Simulation summary

crystal	symmetry	method	result	measured
tetragonal Ga3 Si1 Te1 Zr1	P4/nmm, No. 129	r2SCAN meta-GGA	crystal density 6.16 g/cm^3; formation energy ΔE<sub>cp</sub> relative to the most competing phases 164 meV atom⁻¹; cohesive energy of the solid 3.85 eV per atom; electronic density of states at the Fermi level N(E<sub>F</sub>) 0.29 per eV per atom	-
monoclinic Ge1 Ni8 Si7 Ta8	Pm, No. 6	r2SCAN meta-GGA	net magnetic moment μ 0.00 μB per atom	-
triclinic Mo1 Na1 O6 V1	P1, No. 1	r2SCAN meta-GGA	mean atomic volume 12.3 A^3/atom	-
orthorhombic N4 Sr3 U1	Fmm2, No. 42	r2SCAN meta-GGA	net magnetic moment μ 0.00 μB per atom	-
hexagonal Pt1 Se2	P6<sub>3</sub>mc, No. 186	r2SCAN+rVV10	enthalpy of formation -0.44 eV per atom	-
triclinic Ga4 P4 S13 Se3	P1, No. 1	r2SCAN+rVV10	mean atomic volume 22.8 A^3/atom	-
smithsonite (ZnCO<sub>3</sub>)	R-3c, No. 167	r2SCAN meta-GGA	slope of wavenumber versus pressure for the highest mode at the Brillouin zone centre 4.74 cm⁻¹ per GPa; Grüneisen constant of the highest-wavenumber vibration at the Brillouin zone centre 0.44; dω/dP of the highest-frequency Raman mode 4.74 cm⁻¹ per GPa; lowest Grüneisen coefficient of Brillouin-zone-centre vibrations with frequencies exceeding 50 cm⁻¹ -0.04; bulk modulus B under hydrostatic conditions 131 GPa; maximum zone-center phonon frequency without the nonanalytic correction 1417 cm-1	highest zone-centre phonon 1408 cm⁻¹ (powder, Raman)
CuNbOCl4	C2	HSE06 hybrid DFT	calculated smallest direct band-gap energy E<sub>g</sub>,dir 1.89 eV	-
trigonal Ba2 C2 Os1	P-3m1, No. 164	DFT (PBE)	enthalpy of formation 0.04 eV per atom	-
Sr5Cu6ThO12	P4/mmm	r2SCAN+rVV10	net magnetic moment μ 0.00 μB per atom	-
orthorhombic Br3 O1 W1	Immm, No. 71	DFT (PBEsol)	crystal density 5.50 g/cm^3	Br3 O1 W1 (phase not stated): density 5.87 g/cm³
hexagonal Na1 Pd2 Zn3	P6/mmm, No. 191	DFT (PBE)	mean atomic volume 17.8 A^3/atom	-
tetragonal Ni2 Sr1	P4/nmm, No. 129	DFT (PBE)	crystal density 5.43 g/cm^3; formation energy ΔE<sub>cp</sub> relative to the most competing phases 125 meV atom⁻¹; cohesive energy of the solid 3.61 eV per atom; electronic density of states at the Fermi level N(E<sub>F</sub>) 1.57 per eV per atom	-
cubic Ge3 Pt4 Zn5	P-43m, No. 215	isotropic Eliashberg theory in r2SCAN	T<sub>c</sub> (iso. Eliashberg, r2SCAN) 3.3 K	-
orthorhombic Be2 Cl6 Mg1	C222, No. 21	r2SCAN meta-GGA	mean atomic volume 23.0 A^3/atom	-
trigonal H1 Hf1	P-3m1, No. 164	r2SCAN meta-GGA	mean atomic volume 12.3 A^3/atom	-
orthorhombic Bi1 Br1 O2 Sr1	Cmcm, No. 63	HSE06 hybrid DFT	static relative permittivity 14.0	-
orthorhombic O3 Pb1 Rb2	Cmc2<sub>1</sub>, No. 36	HSE06 hybrid DFT	calculated band-gap energy 2.77 eV	-
trigonal F6 Rb2 Ti1	P-3m1, No. 164	r2SCAN meta-GGA	ε<sub>∞</sub> 2.27; lowest optical phonon frequency at Γ 73 cm-1; maximum zone-center phonon frequency with LO-TO splitting 664 cm-1; lowest polar phonon frequency 85 cm-1; Δn(0) 0.10	-
perovskite PrCoO3	Pnma	r2SCAN meta-GGA	enthalpy of formation -2.49 eV per atom	-
orthorhombic Ag1 Au1 Mg1 O4	Imma, No. 74	HSE06 hybrid DFT	calculated band-gap energy 2.05 eV	-
monoclinic Y<sub>2</sub>WO<sub>6</sub>	-	a calculation of effective masses (r2SCAN on HSE06's structure, without spin-orbit coupling)	r²SCAN mean hole effective mass m<sub>h</sub>* 5.64 m_e; electron density-of-states effective mass 11.32 m_e; electron effective mass in the lightest direction 3.62 m_e; m*<sub>e</sub> along the heaviest axis 7.58 m_e; energy of the next band above the CBM at the same k-point, relative to the CBM 0.03 eV; hole DOS mass 7.37 m_e	-
wurtzite CdO	-	r2SCAN meta-GGA	net magnetic moment μ 0.00 μB per atom	-
cubic K2 O3 Pb2	I2<sub>1</sub>3, No. 199	r2SCAN+rVV10	calculated band-gap energy 1.88 eV	-